Computed values

With LDA, we obtain for hexagonal ZnSe ((101̄0)-plane biaxial strain: +2.4%) an average volume per atom of 22.1 Å³/atom. When unstrained ZnSe (P63mc) is measured, the volume is 22.39 Å³/atom (diffraction).
With PBE+D3(BJ), we obtain for In₂BiF in P4/nmm ((001)-plane biaxial strain: -2.4%) an average volume per atom of 24.5 Å³/atom.
With PET-OMat-S (machine-learned potential), we obtain for MgNiCr₄O₈ in F4̄3m an average volume per atom of 10.9 Å³/atom.
With vdW-DF-C09, we obtain for Fe₄N in Pm3̄m an average volume per atom of 10.3 Å³/atom. In the lab, Fe4N (P-43m) shows a volume of 10.89 Å³/atom (diffraction).
Calculations on BaSrZr₂O₆ in Amm2 ((100)-plane biaxial strain: -3%) with PBEsol yield an average volume per atom of 13.8 Å³/atom.
Calculations on Si₂GeN₄ in P2₁/m ([010] axis strained uniaxially by -1%) with PBEsol yield an average volume per atom of 11.0 Å³/atom.
With r2SCAN+rVV10, we obtain for ScB₃N₄ in Imm2 (under 3 GPa pressure) an average volume per atom of 9.8 Å³/atom.
With PBE, we obtain for PtAuIn₂Ge₂ in R3̄m ([112̄0] axis strained uniaxially by -1.6%) an average volume per atom of 22.0 Å³/atom.
Calculations on Li₂TaNbO₆ in P4/m with PBEsol yield an average volume per atom of 11.3 Å³/atom.
With PBE, we obtain for Ti₅C₂N₃ in C2/m an average volume per atom of 9.8 Å³/atom.
With EAM (force field), we obtain for Ag₂CuAl in P3m1 an average volume per atom of 15.8 Å³/atom.
With PW91, we obtain for Sr₂SnHfO₆ in P4/mmm an average volume per atom of 14.2 Å³/atom.